Simulation summary

As measured, bulk HfO2 (monoclinic, P21/c) has a band gap of 5.7 eV. When the rutile HfO₂ (001) surface (film thickness 8.1 Å) is calculated with HSEsol, the theoretical band gap Eg is 4.6 eV.

We ran r²SCAN on a freestanding sheet of GeSb₂Se₄ (remark: doubtful) and found that its E_vac − E_CBM is 5.6 eV.

When Hf₂S₄Se₂Zr (No. 12) is calculated with PET-OMAD-S+D3(BJ) (machine-learned potential) (remark: without LO-TO splitting), the highest phonon wavenumber at q = 0 (without LO–TO splitting) is 329 cm-1.

We ran GGA-PBE on the AgBrClNa (11-20) surface (No. 160) (film thickness 6.2 Å) and found that its average nearest-neighbor distance ⟨dNN⟩ is 2.612 Å, its geometric slab thickness excluding atomic radii is 4.447 Å and its shortest nearest-neighbor distance is 2.480 Å.

When the GaInS₂Te (010) surface (No. 44) (film thickness 11.2 Å) is calculated with HSE (remark: doubtful: the cell's symmetry or starting geometry may have kept it from a lower structure), the theoretical band gap Eg is 0.0 eV.

We ran GGA-PBEsol on the Co₂Ge₂La (100) surface (No. 139) (film thickness 4.0 Å) and found that its surface energy σ is 1.6 J/m^2.

We ran GGA-PBE on a neutral hafnium interstitial in HfO₄Zr (No. 115) (24-atom host supercell, chemical potentials taken from the elemental phases) (remark: doubtful) and found that its formation energy is 4.1 eV.

We ran PBE+D4 on the AlAs₃GaIn (11-20) surface (No. 156) (film thickness 4.1 Å) and found that its VBM depth below vacuum is 5.3 eV.

We ran r²SCAN on GeSi₂ (No. 119) and found that its cell length a is 3.895 Å, its lattice parameter c is 16.52 Å, its density is 3.413 g/cm^3, its average nearest-neighbor distance ⟨dNN⟩ is 2.379 Å and its mean interatomic distance between germanium and its 4 nearest neighbouring atoms is 2.395 Å.

When the AlGaTi₂ (110) surface (No. 47) (film thickness 9.2 Å) is calculated with PET-OMat-S (machine-learned potential), the surface energy σ is 1.5 J/m^2.

We ran GGA-PBEsol on the (110) surface of TiNiSi (F-43m) (3.9 Å film) (remark: doubtful: the gap is so narrow that the bands may be crossed or inverted) and found that its theoretical smallest valence-to-conduction band gap at the same k-point is 0.175 eV.

We ran LDA on Sn substituting for Ga (site 2 of 2) in GaAlAs2 (R3m) (25% Sn) (remark: doubtful) and found that its total spin moment per cell is 0.224 Bohr magnetons and its largest atomic spin magnetic moment is 0.082 Bohr magnetons.

When the 2H-GaSb (11-20) surface (film thickness 8.8 Å) is calculated with revPBE (remark: doubtful: it includes the strain energy of another functional's geometry), the surface energy σ is 0.3 J/m^2.

When a neutral Sr vacancy in SrPd2As2 (I4/mmm) (25-atom cell, from the pure elements) is calculated with GGA-PBE (remark: doubtful: the cell's symmetry or starting geometry may have kept it from a lower structure), the formation energy is 3.4 eV.

We ran PET-OMAD-S (machine-learned potential) on the CHf₂N (010) surface (No. 59) (film thickness 4.6 Å) and found that its surface energy σ is 1.7 J/m^2.

Experiment gives PbTe (Fm-3m) a volume of 33.90 Å³/atom (diffraction). We ran GFN1-xTB (tight binding) on rocksalt PbTe (No. 225) and found that its average volume per atom is 30 Å³ per atom.

We ran PET-OMat-S+D3(BJ) (machine-learned potential) on Ga₈S₃Se₃Te₂ (No. 156) and found that its bulk elastic modulus is 30 GPa.

We ran GGA-PBE on NbRu₂Ta (No. 123) and found that its average volume per atom is 16 Å³ per atom.

When a neutral lithium-site vacancy (site 3 of 3) in AgCl₆Li₅ (No. 12) (24-atom supercell) is calculated with LDA, the mean outward relaxation of the nearest neighbours around the defect is 0.044 Å and the largest host-atom relaxation distance is 0.150 Å.

We ran GGA-PBEsol on the AgAl₄ (10-11) surface (No. 166) (film thickness 10.0 Å) and found that its average nearest-neighbor distance ⟨dNN⟩ is 2.689 Å, its geometric slab thickness excluding atomic radii is 8.842 Å and its shortest nearest-neighbor distance is 2.659 Å.

When a neutral selenium-site vacancy (site 1 of 2) in Ga₂SSe (No. 156) (32-atom host supercell, chemical potentials taken from the elemental phases) is calculated with r²SCAN+D3(BJ) (remark: doubtful: it includes the strain energy of another functional's geometry), the formation energy is 3.1 eV.

We ran PET-OMat-S (machine-learned potential) on the AlB₂N₃ (100) surface (No. 119) (film thickness 8.2 Å) and found that its surface energy σ is 1.9 J/m^2.

We ran GFN1-xTB (tight binding) on luzonite-type Ga₃InN₄ and found that its bulk elastic modulus is 93 GPa.

We ran GGA-PBEsol on a neutral phosphorus-site vacancy in AlInP₂ (No. 115) (32-atom supercell) (remark: doubtful: the moment doesn't fit the electron count, so bands are partly filled on this k-mesh) and found that its total spin moment per cell is 0.705 Bohr magnetons and its largest atomic spin magnetic moment is 0.052 Bohr magnetons.